formula	space group	case	functional	remark	result	observed
HfGeO4	I-4m2	-	MACE-MPA-0 (machine-learned potential)	without LO-TO splitting	top zone-centre optical mode 698 1/cm	-
AlScO₃	P3m1	-	PBE+D3(BJ)	-	heat of formation -3.19 eV/atom	-
In₃Ga₂P₅	R3m	-	r²SCAN+D3(BJ)	-	harmonic average of the effective mass of holes over crystal directions 0.205 m_0	-
CaZrPd4P4	C2/m	-	SevenNet-0 (machine-learned potential)	doubtful: it relaxed to a cell whose proportions differ from the given one's by over 8%	bulk elastic modulus 119 GPa	-
HfZr₃N₄	P6̄m2	-	rSCAN	-	DOS within ~0.4 eV of EF 0.258 states/eV per atom	-
Lu₂ScAlO₆	I4/m	-	r²SCAN	-	conduction-band effective mass 0.89 m_0	-
CsCdI₃	Pm3̄m	-	GGA-PBEsol	-	νH 0.302; aggregate compressional wave velocity VP 2.698 km s⁻¹; isotropic aggregate VS 1.436 km s⁻¹; Debye temperature from elastic constants 138.7 K	-
fcc Pd	-	-	GGA-PBE	-	c44 65.18 GPa	C44 71.7 GPa (fcc, 298 K)
Co₂AgAl₃	Cm	at a pressure of 3 GPa	GGA-PBEsol	-	DOS within ~0.2 eV of EF 0.531 states/eV per atom	-
MoNiSi₄	R3̄m	at a pressure of 2.5 GPa	GGA-PBEsol	-	a-axis length 3.673 Å; c-axis length 21.60 Å; crystallographic density Dx 5.270 g/cm^3; mean nearest-neighbor separation 2.324 Å	-
InGaN₂	P3m1	-	PBE0@PBE	-	calculated bandgap energy 1.91 eV	In0.5Ga0.5N (alloy, wurtzite, P63mc): band gap 1.75 eV (film, 295 K, optical absorption)
AuIn3	P63/mmc	-	PBE+D3(BJ)	-	DOS within ~0.2 eV of EF 0.400 states/eV per atom	-
CaNiSi₂O₆ clinopyroxene	-	under uniaxial strain of +1% in the [001] direction	GGA-PBE	-	a-axis length 9.890 Å; lattice constant b 8.974 Å; c-axis length 5.349 Å; crystallographic density Dx 3.669 g/cm^3; mean nearest-neighbor separation 1.746 Å; min. Si–1NN distance 1.608 Å	CaNiSi2O6 (C2/c): a = 9.734, b = 8.891, c = 5.228 Å (single crystal, single-crystal X-ray diffraction, on the paper's own axes)
Sn5Ge3	P-43m	-	GGA-PBEsol	-	crystallographic density Dx 5.582 g/cm^3; mean nearest-neighbor separation 2.683 Å; a-axis length 6.226 Å; avg. NN distance at the Sn site (4 neighbors) 2.714 Å	-
33R-SiC	-	under uniaxial strain of -1% in the [11̄00] direction	GGA-PBE	-	c-axis length 83.59 Å; crystallographic density Dx 3.194 g/cm^3; mean nearest-neighbor separation 1.885 Å; min. C–1NN distance 1.884 Å; d_max from C to its first coordination shell 1.903 Å; average transverse strain 0.147 %	unstrained SiC (33R, R3m): a = 3.08, c = 83.1 Å; unstrained SiC (4-layer polytype, P63mc): density 3.2 g/cm³ (ceramic, sintered, mixed 4H/6H, powder with 1.69 wt% O)
CdZn₃O₄	Cm	-	SevenNet-l3i5 (machine-learned potential)	without LO-TO splitting	top zone-centre optical mode 508 1/cm	-
Pb₃S₂Se	P3̄m1	-	HSE	-	calculated bandgap energy 0.67 eV	-
VMoC2	P4/mmm	+0.75% biaxial strain in the (110) plane	PET-OMAD-S (machine-learned potential)	-	energy relative to the unstrained structure 2.249 meV atom⁻¹; half-trace of the in-plane stress tensor (compression negative) 4.925 GPa	-
AlGa₅Se₆	-	freestanding sheet, biaxial strain ε∥ = +0.75%	GGA-PBEsol	doubtful	E_vac − E_VBM 5.76 eV	-
Ga₂O₃	Pna2₁	using the Al₂O₃ cell parameters	r²SCAN	-	mean nearest-neighbor separation 1.813 Å; Ga-site bond distance averaged over the first neighbor shell 1.907 Å	-
Cs₄TlVP₄	I222	-	LDA	-	heat of formation -0.38 eV/atom	-
BaMnPBi	I4/mmm	under uniaxial strain of -3% in the [001] direction	GGA-PBE	not the ground state	net magnetization 0.94 Bohr magnetons per atom	-
IrNiGeSi	Pmn21	-	GGA-PBE	-	DOS within ~0.2 eV of EF 0.183 states/eV per atom	-
Lu2YN3	Immm	-	r²SCAN	doubtful	conduction-band effective mass 0.18 m_0	-